Computed values

Compound; Symmetry; Case; Functional; Remark; Result; measured
GeInSb3S7; P3m1; on the lattice of GeBiSb3S7; rVV10; doubtful; hole effective mass mh* harmonically averaged over directions 1.559 m₀; -
SnZnTe2; R3m; -; GLLB-SC; -; hole effective mass mh* harmonically averaged over directions 0.314 m₀; -
CsCu2Br3; Cmcm; -; r2SCAN; -; "length of lattice vector a 9.674 Å; b-axis lattice constant 12.63 Å; unit-cell edge length c 5.771 Å; crystal density 4.708 g cm⁻³; average distance from each atom to its closest neighbor 2.670 Å; min. Cs–1NN distance 3.674 Å"; a = 9.871, b = 12.348, c = 5.813 Å (diffraction, on the paper's own axes)
KSnSb; P63mc; -; PET-OMAD-S+D3(BJ) (machine-learned potential); -; "G_VRH 14.13 GPa; Hill-averaged Young's modulus 35.64 GPa; elastic constant C11 43.92 GPa; elastic constant C12 19.47 GPa; elastic constant C13 16.50 GPa; elastic constant C33 33.75 GPa"; -
8H-SiC; P63mc; +1% uniaxial strain along [1-100], other dimensions held; HSE06@PBE; -; computed min. direct gap 3.857 eV; unstrained SiC (3C, F-43m): smallest direct gap = 6.0 eV (298 K)
hafnium(IV) silicate; F-43m; -2.4% biaxial strain in the (001) plane; PBE; -; mean atomic volume 23.0 Å^3/atom; unstrained HfSiO4 (I41/amd): volume = 10.73 Å³/atom (diffraction)
MgTiSe3; P4mm; -; rev-vdW-DF2; -; mean atomic volume 28.5 Å^3/atom; -
monocalcium silicate; Pnma; -; MACE-MPA-0 (machine-learned potential); -; mean atomic volume 9.4 Å^3/atom; CaSiO3 (P-1): volume = 13.26 Å³/atom (diffraction)
RuV3O8; Cmmm; -0.5% uniaxial strain along [001]; PBEsol; -; "density of states within about 0.4 eV of the Fermi energy 0.549 states/eV per atom; spin polarization near the Fermi level 40.22 %; largest atomic spin magnetic moment 0.511 μ_B"; -
CuInBr4; C2/m; at 1.5 GPa; PBE+D3; -; computed electronic band gap 0.19 eV; -
BaSrHf2O6; Pmm2; -; PBE; -; "crystal density 7.714 g cm⁻³; average distance from each atom to its closest neighbor 2.246 Å; length of lattice vector a 4.177 Å; b-axis lattice constant 5.910 Å; unit-cell edge length c 5.912 Å; mean distance d_avg of the 6 nearest atoms from the Hf site 2.090 Å"; -
rubidium ozonide; I4/mcm; on the lattice of KO3; PBE; doubtful: the average over energy may be far from the value at the Fermi level itself, and can even change the other way; density of states within about 0.4 eV of the Fermi energy 0.662 states/eV per atom; -